DFT results

Compound & Space group & Case & expt. & Theory & Remark & Result \\
\hline
LiBSe2 & P3m1 & - & - & PBE+D3(BJ) & - & calculated band gap 0.00 eV \\
cubic NaLaAlTaO6 & F-43m, no. 216 & in the NaLaFeTaO6 lattice & - & PBEsol & - & calculated band gap 3.29 eV \\
cubic FePb2TaO6 & Fm-3m, no. 225 & - & - & PBE & - & net magnetization 0.50 μB per atom \\
HfTa2TiSi4 & Pmmm & at 15 GPa & - & PBEsol & - & mean atomic volume 14.3 Å3/atom \\
cubic SrTiO3 & Pm-3m, no. 221 & - & - & WC & doubtful: it includes the strain energy of another functional's geometry & energy difference ΔE with respect to the R3m phase -2.53 meV per atom \\
orthorhombic InGaPAs & I2_12_12_1, no. 24 & - & - & HSEsol & - & calculated smallest valence-to-conduction band gap at the same k-point 0.990 eV \\
hexagonal Al2SeS & P-6m2, no. 187 & - & - & PBE+D3(BJ) & - & c13 9.54 GPa; c33 36.18 GPa; c44 9.14 GPa \\
trigonal VSnS2Se2 & P3m1, no. 156 & (0001)-plane biaxial strain: -0.8% & - & r²SCAN+D3(BJ) & - & density of states within about 0.2 eV of the Fermi energy 0.312 states/eV per atom; spin polarisation in the vicinity of the Fermi level 75.55 %; highest spin magnetic moment among all atomic sites 1.372 Bohr magnetons; strain energy 1.356 meV per atom; average of the two in-plane principal stresses (tension taken as positive) -1.175 GPa \\
tetragonal Sr3ZrRuO7 & I4mm, no. 107 & - & - & r2SCAN & doubtful: it includes the strain energy of another functional's geometry & formation enthalpy -2.86 eV per atom \\
rhombohedral GeHfCSn & R3m, no. 160 & - & - & LDA & - & formation enthalpy 0.34 eV per atom \\
tetragonal HfZr3O8 & P-4m2, no. 115 & +4.5% shear deformation between [001] and [110] & - & MACE-MPA-0 (machine-learned potential) & - & strain energy -1.410 meV per atom; tangential stress -0.054 GPa \\
tetragonal NbNiCuAl & P4mm, no. 99 & - & - & PET-OMat-S (machine-learned potential) & - & K0 159 GPa \\
trigonal IrS2 & P-3m1, no. 164 & - & IrS2 (Pnma): optical gap = 0.9 eV (298 K) & PBE+D3(BJ) & - & calculated band gap 0.00 eV \\
NiAs-type VP & P6_3/mmc, no. 194 & - & volume = 13.62 Å³/atom (diffraction) & PBE+D3(BJ)-ATM & - & mean atomic volume 12.9 Å3/atom \\
GeSi3 & R3m & +0.75% biaxial strain in the (0001) plane & Si0.75Ge0.25 (diamond-type random alloy, Fd-3m): highest zone-centre phonon = 502 cm⁻¹ (film, 300 K, Raman scattering) & SevenNet-l3i5 (machine-learned potential) & without LO-TO splitting & top zone-centre optical mode 433 1/cm \\
ScGeSe2I & I-4m2 & -2.4% biaxial strain in the (001) plane, other dimensions held & - & PBEsol & - & mean NN distance 2.631 angstrom; minimum distance from Se to its nearest neighbors 2.527 angstrom; longest Se–X distance (X = first-shell neighbor) 2.664 angstrom \\